With r2SCAN, we obtain for TbNb2Fe9 (R-3m) (remark: 4f moments left out) a largest atom-resolved magnetic moment of 2.69 Bohr magnetons, a volume magnetization μ<sub>0M</sub> of 1.26 T, an absolute spin polarisation at the Fermi level of 10 % and an E(lowest non-FM order) − E(FM) of 33 meV per magnetic atom.
With r2SCAN, we obtain for cobalt telluride (Co<sub>3</sub>Te<sub>8</sub>) (R-3) (remark: the magnetic order is undecided) a largest atom-resolved magnetic moment of 0.57 Bohr magnetons, a volume magnetization μ<sub>0M</sub> of 0.04 T, an absolute spin polarisation at the Fermi level of 88 % and an E(lowest non-FM order) − E(FM) of 3 meV per magnetic atom.
Calculations on Cd<sub>3</sub>Ni<sub>3</sub>O<sub>16</sub>Sb<sub>4</sub> (P2<sub>1</sub>/c) with r2SCAN+U (remark: the magnetic order is undecided) yield a largest atom-resolved magnetic moment of 1.68 Bohr magnetons, a volume magnetization μ<sub>0M</sub> of 0.07 T and an E(lowest non-FM order) − E(FM) of -19 meV per magnetic atom.
Calculations on MnSc2Se4 (Fd-3m) with r2SCAN yield a largest atom-resolved magnetic moment of 4.30 Bohr magnetons, a volume magnetization μ<sub>0M</sub> of 0.00 T and an E(lowest non-FM order) − E(FM) of -5 meV per magnetic atom. In experiments on MnSc2Se4 (Fd-3m), the ordered moment is 3.57 μB (for Mn, 1.25 K, neutron powder diffraction) and the saturation moment per atom is 0.6786 μB (single crystal, in a saturating field, 0.5 K, pulsed-field magnetization to 23 T).
Calculations on the Co-Ir compound Co<sub>7</sub>Ir (P-6m2) with r2SCAN yield a largest atom-resolved magnetic moment of 1.98 Bohr magnetons, a volume magnetization μ<sub>0M</sub> of 1.71 T, an absolute spin polarisation at the Fermi level of 62 % and an E(lowest non-FM order) − E(FM) of 123 meV per magnetic atom.
Calculations on SrCaCrNbO6 (Pc) with r2SCAN+U yield a largest atom-resolved magnetic moment of 2.38 Bohr magnetons, a volume magnetization μ<sub>0M</sub> of 0.00 T and an E(lowest non-FM order) − E(FM) of -17 meV per magnetic atom.
Calculations on bismuth nickel selenide (BiNiSe) (P2<sub>1</sub>3) with r2SCAN+rVV10 (remark: the magnetic order is undecided) yield a largest atom-resolved magnetic moment of 0.12 Bohr magnetons, a volume magnetization μ<sub>0M</sub> of 0.02 T, an absolute spin polarisation at the Fermi level of 31 % and an E(lowest non-FM order) − E(FM) of 0.0 meV per magnetic atom.
Calculations on titanium oxide (Ti<sub>3</sub>O<sub>5</sub>) (Cmcm) with r2SCAN yield a largest atom-resolved magnetic moment of 0.52 Bohr magnetons, a volume magnetization μ<sub>0M</sub> of 0.25 T, an absolute spin polarisation at the Fermi level of 100 % and an E(lowest non-FM order) − E(FM) of 5 meV per magnetic atom.
Calculations on C15 Co<sub>2</sub>Hf (Fd-3m) with r2SCAN yield a largest atom-resolved magnetic moment of 1.34 Bohr magnetons, a volume magnetization μ<sub>0M</sub> of 0.58 T, an absolute spin polarisation at the Fermi level of 8 % and an E(lowest non-FM order) − E(FM) of 70 meV per magnetic atom.
With r2SCAN, we obtain for lead titanium sulfide (PbTiS<sub>2</sub>) (R-3m) (remark: the magnetic order is undecided) a largest atom-resolved magnetic moment of 0.35 Bohr magnetons, a volume magnetization μ<sub>0M</sub> of 0.06 T, an absolute spin polarisation at the Fermi level of 24 % and an E(lowest non-FM order) − E(FM) of 1 meV per magnetic atom.
Calculations on silver magnesium fluoride (Ag<sub>3</sub>MgF<sub>6</sub>) (P2<sub>1</sub>/c) with r2SCAN (remark: the magnetic order is undecided) yield a largest atom-resolved magnetic moment of 0.53 Bohr magnetons, a volume magnetization μ<sub>0M</sub> of 0.09 T and an E(lowest non-FM order) − E(FM) of 0.0 meV per magnetic atom.
Calculations on mercury nickel oxide (HgNiO<sub>2</sub>) (R-3m) with r2SCAN yield a largest atom-resolved magnetic moment of 1.60 Bohr magnetons, a volume magnetization μ<sub>0M</sub> of 0.00 T and an E(lowest non-FM order) − E(FM) of -29 meV per magnetic atom.
Calculations on the Y-Th-Co compound Y<sub>2</sub>ThCo (Pnma) with r2SCAN (remark: the magnetic order is undecided) yield a largest atom-resolved magnetic moment of 0.09 Bohr magnetons, a volume magnetization μ<sub>0M</sub> of 0.09 T and an absolute spin polarisation at the Fermi level of 26 %.
With r2SCAN, we obtain for AsGd<sub>3</sub>O<sub>7</sub> (Pnma) (remark: the magnetic order is undecided) a largest atom-resolved magnetic moment of 6.86 Bohr magnetons, a volume magnetization μ<sub>0M</sub> of 0.00 T and an E(lowest non-FM order) − E(FM) of -3 meV per magnetic atom.
With r2SCAN+rVV10, we obtain for MgMn5O8 (I-4m2) (remark: the magnetic order is undecided) a largest atom-resolved magnetic moment of 3.89 Bohr magnetons, a volume magnetization μ<sub>0M</sub> of 0.38 T and an E(lowest non-FM order) − E(FM) of -78 meV per magnetic atom.
Calculations on 2H-NbSe2 (P63/mmc) with r2SCAN (remark: the magnetic order is undecided) yield a largest atom-resolved magnetic moment of 0.56 Bohr magnetons, a volume magnetization μ<sub>0M</sub> of 0.15 T, an absolute spin polarisation at the Fermi level of 64 % and an E(lowest non-FM order) − E(FM) of 1 meV per magnetic atom.